Computed values

When KH in Fm-3m is calculated with DFT-PBE, the computed bandgap energy is 3.44 eV.

When TaNbC2 in P-6m2 (on the lattice of TaNbN2) is calculated with TPSS, the computed bandgap energy is 0.00 eV.

When w-BN (+3% biaxial (0001) strain at constant perpendicular cell length) is calculated with DFT-PBEsol, the computed bandgap energy is 5.22 eV. Measurements on unstrained BN (phase not stated) find a band gap of 6.0 eV (indirect).

We ran HSE06@PBE on InGaS2 in P-6m2 and found that its computed bandgap energy is 1.91 eV.

When 2H-WSe2 in P63/mmc is calculated with hybrid DFT (HSE06) (remark: doubtful: the step to a band edge, which was taken from another method's bands, may not hold here), the computed bandgap energy is 1.31 eV. In the lab, it shows a band gap of 1.22 eV (indirect).

When BiCoZr in F-43m, #216 (+1.5% [110] uniaxial strain, lateral dimensions fixed) is calculated with GW (G0W0@PBE), the computed bandgap energy is 1.16 eV.

When Ga3PAs2 in P3m1, #156 (-3% [1-100] uniaxial strain, lateral dimensions fixed) is calculated with HSE06@PBE, the computed bandgap energy is 1.35 eV.

When beta-quartz SiO2 is calculated with hybrid DFT (HSE06), the computed bandgap energy is 7.51 eV. Experimentally, SiO2 (phase not stated) has a band gap of 9.0 eV (300 K).

When vacancy-ordered double perovskite Cs2PtCl6 in Fm-3m (+1% uniaxial strain along [111]) is calculated with GW (G0W0@PBE), the computed bandgap energy is 4.39 eV. Measurements on unstrained Cs2PtCl6 (Fm-3m) find an optical gap of 2.16 eV (powder).

When W3MoO12 in P4 (-2% biaxial strain in the (100) plane) is calculated with PBE0@PBE, the computed bandgap energy is 3.03 eV.

When Li3PS2Se2 in Fmm2, #42 is calculated with HSE06@PBE (remark: doubtful: the step to a band edge, which was taken from another method's bands, may not hold here), the computed bandgap energy is 2.81 eV.

We ran DFT-PBEsol on HfMn6Sn6 in P6/mmm (-0.75% uniaxial strain along [0001]) and found that its computed bandgap energy is 0.00 eV.

We ran DFT (r2SCAN) on ordered Sn0.25Ge0.375Si0.375 in Cm, #8 (+1.2% uniaxial strain parallel to [100]) (remark: doubtful: so small a gap may close between the k-points) and found that its computed bandgap energy is 0.08 eV.

We ran HSE06@PBE on cubic HfO2 in Fm-3m, #225 and found that its computed bandgap energy is 5.62 eV. In experiments on HfO2 (phase not stated), the band gap is 6.0 eV (gate oxide).

When wurtzite HgSe (in the CdSe lattice) is calculated with PW91, the computed bandgap energy is 0.00 eV. Experiment gives unstrained HgSe (F-43m) a band gap of 0.0 eV (zero-gap material).

We ran DFT-PBEsol on C15 NbCr2 in Fd-3m (-1.2% biaxial strain in the (001) plane) and found that its computed bandgap energy is 0.00 eV.

When C15 Zn2Hf (+4.5% [001]/[110] shear strain) is calculated with DFT-PBEsol, the computed bandgap energy is 0.00 eV. As measured, unstrained Zn2Hf (cubic Laves, MgCu2 type, Fd-3m) has a band gap of 0 eV (a metal, no gap).

When an atomically thin sheet of Sb2Se2Te is calculated with SCAN, the computed bandgap energy is 0.83 eV.

When Mg3Cu2O5 in I4/mmm is calculated with PBEsol+U, the computed bandgap energy is 0.00 eV.

When SnSi5C6 in P3m1 (+2.4% uniaxial strain along [0001], other dimensions held) is calculated with PBE0@PBE, the computed bandgap energy is 2.23 eV.

We ran DFT-PBE on NiCu2Zn in P4/mmm (+2% biaxial strain in the (001) plane, other dimensions held) and found that its computed bandgap energy is 0.00 eV.

When WZ GaAs is calculated with DFT (r2SCAN), the computed bandgap energy is 0.94 eV. Measurements on GaAs (phase not stated) find a band gap of 1.4 eV (direct, absorption edge).

When AlB3Sb4 in P-43m, #215 (+4.5% [001]/[110] shear strain) is calculated with GW (G0W0@PBEsol) (remark: doubtful: the step to a band edge, which was taken from another method's bands, may not hold here), the computed bandgap energy is 0.00 eV.

When PtPdCo2Si4 in Pm (-3% uniaxial strain along [010]) is calculated with optB88-vdW, the computed bandgap energy is 0.00 eV.